Simulation summary

## BiScLi2S4 [C2/m]
LDA results
remark: doubtful: it includes the strain energy of another functional's geometry
formation energy from the elements: -1.37 eV per atom

## PdIrMn2 [C2/m]
revPBE results
magnetic moment per atom: 0.00 μB per atom

## MoWS4, sheet, +2% in-plane uniaxial strain perpendicular to the shortest lattice vector
vdW-DF-cx results
theoretical direct gap Eg,dir: 1.620 eV

## B32 ZnLi
PBEsol results
volume per atom: 13.9 A^3/atom
experimental value: volume 15.14 Å³/atom (diffraction)